Calculated properties

Calculations on trigonal cadmium mercury zinc sulfide (CdHgZn2S4) (space group P3m1, no. 156) with PET-MAD-S 1.6 (machine-learned potential) yield a lowest optical phonon at the zone centre (negative if imaginary) of 23.90 cm⁻¹.
Calculations on orthorhombic aluminum zirconium oxide (Al2ZrO5) (space group Cmcm, no. 63) (+3.38% shear strain between [100] and [001]) with DFT-r2SCAN yield a hole mass (harmonic mean over directions) of 1.167 m_e, an energy relative to the unstrained cell of 4.356 meV/atom and a shear stress of 3.686 GPa.
Calculations on trigonal gallium aluminum arsenide (Ga3AlAs4) (space group P3m1, no. 156) (+3.6% uniaxial strain along [0001], other dimensions held) with PBE0 yield a calculated band gap of 1.7 eV. Measurements on Ga0.75Al0.25As (alloy, F-43m) find a band gap of 1.81 eV (film, 300 K, direct, reflectivity).
With DFT-PBEsol, we obtain for orthorhombic Li-Pb-Al-Bi compound LiPbAlBi2 (space group Pmmm, no. 47) (+1.2% biaxial strain in the (001) plane) (remark: doubtful: the k-mesh, or the interpolation on it, may be too coarse) a density of states within about 0.2 eV of the Fermi level of 0.537 states/eV per atom.
With DFT-r2SCAN, we obtain for rhombohedral magnesium scandium gallium oxide (Mg3ScGaO6) (space group R3m, no. 160) (+1.5% shear strain between [1-100] and [0001]) a hole mass (harmonic mean over directions) of 1.299 m_e.
With DFT-r2SCAN, we obtain for Ru2IrCuAl2 (space group P4/mmm) a volume of 13 Å³ per atom.
Calculations on monoclinic H2CdSnO4 (space group Pm, no. 6) with MACE-MPA-0 (machine-learned potential) yield a shear modulus (Hill average) of 51.06 GPa, a Young's modulus (Hill average) of 130.2 GPa, a Poisson's ratio (Hill average) of 0.275, a longitudinal speed of sound in a polycrystal of 5.315 km/s, a transverse speed of sound in a polycrystal of 2.962 km/s and an elastic Debye temperature of 447.0 K.
With TPSS, we obtain for cubic Mg-Pt-Ag-Ga compound MgPtAgGa (space group F-43m, no. 216) (at 2 GPa) a density of states within about 0.2 eV of the Fermi level of 0.312 states/eV per atom and a mean Fermi velocity of 10.44 10⁵ m/s.
Calculations on In2B3N3As2 (space group R3m) (at 6 GPa) with DFT (LDA) (remark: doubtful) yield a density of states within about 0.2 eV of the Fermi level of 0.168 states/eV per atom.
Calculations on 15R-SiC (space group R3m, no. 160) with DFT (LDA) yield a calculated band gap of 2.0 eV. Experiment gives it a band gap of 3.05 eV (15R, indirect, exciton gap).
Calculations on δ3-MoN with PW91 yield a density of states within about 0.4 eV of the Fermi level of 0.409 states/eV per atom.
With DFT-PBEsol, we obtain for tetragonal cadmium phosphide (CdP4) (space group P41212, no. 92) a formation energy of -0.1 eV per atom.
With DFT (LDA), we obtain for Al3As2Sb (space group Imm2) an electron effective mass of 0.35 electron masses.
Calculations on monoclinic magnesium cadmium zinc oxide (Mg2CdZnO4) (space group Pm, no. 6) (-1.6% biaxial strain in the (001) plane) with MACE-MPA-0 (machine-learned potential) yield an energy relative to the unstrained cell of 3.065 meV/atom and a mean in-plane stress, positive in tension of -2.325 GPa.
With PBE0@PBE, we obtain for monoclinic SnLi4CO6 (space group C2, no. 5) (at 16 GPa) a calculated smallest direct gap of 6.529 eV.
With PET-OMat-S (machine-learned potential), we obtain for trigonal InBAs2 (space group P3m1, no. 156) a formation energy of 0.3 eV per atom.
With DFT-r2SCAN, we obtain for tetragonal Ti-Ir-Co-Al compound TiIrCoAl (space group P4mm, no. 99) a calculated band gap of 0.0 eV.
With DFT-PBEsol, we obtain for CuTlSe2 (space group I-42d) (-0.75% biaxial strain in the (110) plane) a volume of 25 Å³ per atom. Measurements on unstrained CuTlSe2 (I-42d) find a volume of 24.81 Å³/atom (diffraction).
Calculations on CoAg (space group P-6m2) (spins ferromagnetic) with DFT-PBE yield a density of states within about 0.4 eV of the Fermi level of 1.046 states/eV per atom, a spin polarisation near the Fermi level of -71.27 % and a largest spin moment on one atom of 1.868 μB.
Calculations on hexagonal nickel selenide (NiSe) (space group P63mc, no. 186) with MS2 yield a density of states within about 0.2 eV of the Fermi level of 0.962 states/eV per atom and a mean Fermi velocity of 3.776 10⁵ m/s.
Calculations on rhombohedral Nb2Li16N8O (space group R-3, no. 148) (-0.8% biaxial strain in the (0001) plane) with DFT-PBE yield an electron effective mass of 1.04 electron masses.
Calculations on orthorhombic niobium tungsten carbide (NbW3C4) (space group Imm2, no. 44) (-3% biaxial strain in the (100) plane) with DFT-PBE yield a volume of 10 Å³ per atom.
Calculations on MnFeCo3Ni3 (space group R-3m) (+1.6% biaxial strain in the (0001) plane, other dimensions held) with DFT-PBE yield a magnetic moment of 1.5 μB per atom.
Calculations on β-Sn3N4 (+1.5% uniaxial strain along [0001]) with DFT-PBE yield a volume of 17 Å³ per atom.
With HSEsol, we obtain for rhombohedral lutetium lead tantalum oxide (LuPb2TaO6) (space group R3, no. 146) a calculated smallest direct gap of 2.587 eV.
Calculations on monoclinic magnesium zinc oxide (MgZn2O3) (space group Cm, no. 8) (Cm order with 50% unlike pairs) with rVV10 (remark: doubtful: it includes the strain energy of another functional's geometry) yield a formation energy of -2.0 eV per atom.
Calculations on trigonal magnesium zinc oxide (MgZn4O5) (space group P3m1, no. 156) (P3m1 order with 20% unlike pairs) with HSE06@PBE yield a calculated band gap of 2.8 eV. Experimentally, Mg0.2Zn0.8O (wurtzite, P63mc) has a band gap of 3.58 eV (film, 300 K, UV-Vis transmittance and reflectance).
Calculations on tetragonal ruthenium hafnium tantalum silicide (Ru4HfTaSi4) (space group P4/mmm, no. 123) with PET-OMat-S (machine-learned potential) (remark: without LO-TO splitting) yield a highest zone-center phonon of 525 cm⁻¹.
With DFT-r2SCAN, we obtain for rhombohedral bismuth indium gallium oxide (BiIn2GaO6) (space group R3, no. 146) (remark: doubtful) an electron effective mass of 0.98 electron masses.
Calculations on SnGeSi4N8 (space group Pm) (+3% uniaxial strain along [001], other dimensions held) with DFT-PBEsol yield an energy relative to the unstrained cell of 8.520 meV/atom and a uniaxial stress, positive in tension of 8.374 GPa.
Calculations on rhombohedral lead zinc selenide (PbZnSe2) (space group R-3m, no. 166) with DFT (LDA) yield a volume of 26 Å³ per atom.
With MACE-MPA-0 (machine-learned potential), we obtain for a 2D form of tantalum selenide (TaSe2) (+1.5% uniaxial strain along a shortest lattice vector, other dimensions held) an energy relative to the unstrained cell of 1.716 meV/atom and a uniaxial stress, positive in tension of 1.040 N/m.